Simulation summary

In the lab, Mo0.5W0.5Se2 (monolayer, P63/mmc) shows an optical gap of 1.57 eV (monolayer, 300 K, photoluminescence). Within HSE06@PBE, a sheet of WMoSe4 in Pmma (1 layer) is found to have a theoretical bandgap energy of 2.0 eV.
As measured, Se (gray, helical chains, P3121) has a band gap of 1.84 eV. Se (selenium) in Pbam was studied in r²SCAN+D3(BJ), where its theoretical bandgap energy equals 0.0 eV.
As measured, bulk In (I4/mmm) has a band gap of 0 eV (a metal, no gap). The (1 1 1) facet of In (indium) in Im$\bar{3}$m (6.6 Å slab) was studied in GGA-PBEsol, where its theoretical bandgap energy equals 0.0 eV.
Within GGA-PBEsol, Ta$_{2}$NbSi$_{6}$(0 0 1) in C222 (19.8 Å slab) is found to have a theoretical bandgap energy of 0.0 eV.
Within r²SCAN, half-Heusler TiPdSn is found to have a theoretical bandgap energy of 0.6 eV.
ordered NaTa$_{0.5}$Nb$_{0.5}$O$_{3}$ in R3 was studied in GGA-PBE, where its theoretical bandgap energy equals 2.6 eV.
In experiments on bulk ZrO2 (tetragonal, P42/nmc), the band gap is 5.8 eV. Within LAK, tetragonal zirconium dioxide(1 0 0) (10.8 Å slab) is found to have a theoretical bandgap energy of 4.1 eV.
Within PBE0@PBE, Mg$_{3}$Cd$_{3}$Zn$_{6}$Se$_{8}$S$_{4}$ in Cm is found to have a theoretical bandgap energy of 2.9 eV.
Within GGA-PBE, Cd2H3F in Pn-3m is found to have a theoretical bandgap energy of 0.0 eV.
Within LDA, ordered InTe$_{0.5}$Se$_{0.5}$ in Cm (remark: doubtful: the gap is so narrow that the bands may be crossed or inverted) is found to have a theoretical bandgap energy of 0.1 eV.
An atomically thin sheet of Zn$_{2}$PI in R3m (1-layer slab) was studied in HSE06@PBE, where its theoretical bandgap energy equals 2.1 eV.
Within TPSS, ordered PbTe$_{0.5}$S$_{0.5}$(1 1 0) in P4/mmm (12.6 Å slab) is found to have a theoretical bandgap energy of 0.7 eV.
Within HSE06@PBE, ZnHfO$_{3}$ in R3c is found to have a theoretical bandgap energy of 5.4 eV.
Within rSCAN, ordered K$_{0.5}$Na$_{0.25}$Li$_{0.25}$AuS in Imm2 is found to have a theoretical bandgap energy of 2.4 eV.
Within GGA-PBEsol, ordered Sn$_{0.5}$Ge$_{0.5}$(1 0 0) in C2/m (16.1 Å slab) is found to have a theoretical bandgap energy of 0.0 eV.
Within HSE06@PBE, phenacite-type germanium(IV) nitride(0001) (6.2 Å slab) is found to have a theoretical bandgap energy of 2.4 eV.